First-principles data

| Crystal | Space group | Case | Method | Result | experiment |
|---|---|---|---|---|---|
| TiTaGaC | P63mc, hexagonal | - | r²SCAN | volume 13.9 Å³ per atom | - |
| NaLi3WO5 | P-1, triclinic | - | r²SCAN | density 5.25 g/cm³; energy above competing phases 12 meV/atom; cohesive energy 5.13 eV/atom | - |
| Ba4SrCu8 | P-3m1 | - | the learned potential PET-MAD, at its own relaxed structure and not DFT's | volume in a learned potential, at its own relaxed structure 33.26 Å³ per atom; formation energy in a learned potential, at its own relaxed structures 0.027 eV per atom; energy above rivals in a learned potential, at its own relaxed structures 93 meV per atom | - |
| LiNi3FeO5 | Cm, monoclinic | transition: Néel | PBE+U linear response | Curie-Weiss temperature by linear response -302 K; magnon bandwidth by linear response 117 meV; magnon speed by linear response 22.3 km/s | - |
| lanthanum fluoride (LaF3) | Pmmn, orthorhombic | - | r²SCAN | volume 12.7 Å³ per atom | LaF3 (P-3c1): volume = 13.69 Å³/atom (diffraction) |
| LuIr2Ge | I41/amd, tetragonal | - | GGA-PBE | volume 18.6 Å³ per atom | - |
| Ni6GaGe2 | P-62m, hexagonal | - | r²SCAN | volume 11.6 Å³ per atom | - |
| RaPtF6 | R-3m | - | HSE | calculated band gap 4.85 eV | - |
| RbFeVO4 | I-4, tetragonal | - | r²SCAN | largest atomic moment 3.19 μB; magnetisation 0.00 T; lead of parallel spins over the best other order -9.4 meV per magnetic atom | - |
| Li3(SO4)Br | R3m, rhombohedral | - | GGA-PBE | calculated least direct gap 5.97 eV | - |
| KYMgTe3 | Cmcm, orthorhombic | - | r²SCAN | formation energy -1.44 eV per atom | - |
| Ti2OTe2 | I4/mmm, tetragonal | - | LDA | formation energy -1.62 eV per atom | - |